At the PBE0@PBE level, the (100) face of ordered Ga0.6Al0.4As (space group Imm2) (4.1 Å film) shows an ionization potential (IP) of 6.18 eV.
According to PBE+D3(BJ), a sheet of Sb2Te3 (space group Pnma) (1 layer) has an ionization potential (IP) of 4.79 eV.
At the DFT (LDA) level, a sheet of AlGa3Te2SeS (remark: doubtful) shows an ionization potential (IP) of 5.11 eV.
According to DFT (LDA), a (010) film of KO3Cl (about 11 Å thick, with S for the outermost O) has an ionization potential (IP) of 6.32 eV.
At the DFT (LDA) level, the (100) face of indium aluminum arsenide (In2AlAs3) (space group I-4m2) (4.3 Å film) shows an ionization potential (IP) of 5.40 eV.
At the rev-vdW-DF2 level, a two-dimensional structure of ordered GeS0.5Se0.5 (space group Pmc2_1) (2 layers) (remark: doubtful) shows an ionization potential (IP) of 4.91 eV. As measured, GeS0.5Se0.5 (alloy, Pnma) has an ionisation energy of 5.6 eV (XPS).
At the DFT-HSE06 level, the (100) surface of In3PAsSb (space group Imm2) (8.7 Å film) shows an ionization potential (IP) of 5.07 eV.
According to rev-vdW-DF2, a two-dimensional structure of 2H-WSSe (1 layer) (remark: doubtful) has an ionization potential (IP) of 5.98 eV.
At the DFT-PBEsol level, the (11-20) face of ordered Ga0.5Al0.5P0.5Sb0.5 (space group R3m) (4.1 Å film) shows an ionization potential (IP) of 5.41 eV.
At the PBE+D3(BJ) level, a two-dimensional structure of ordered PtS0.4Se1.6 (space group C2/m) (2 layers) shows an ionization potential (IP) of 4.90 eV.
According to PBE+D3(BJ), a two-dimensional structure of ordered W0.5Mo0.5Se2 (space group Pmmn) (1 layer) has an ionization potential (IP) of 5.17 eV.
At the DFT (LDA) level, a two-dimensional structure of Mo3SeS5 (space group Cm) (2 layers) (remark: doubtful) shows an ionization potential (IP) of 5.06 eV.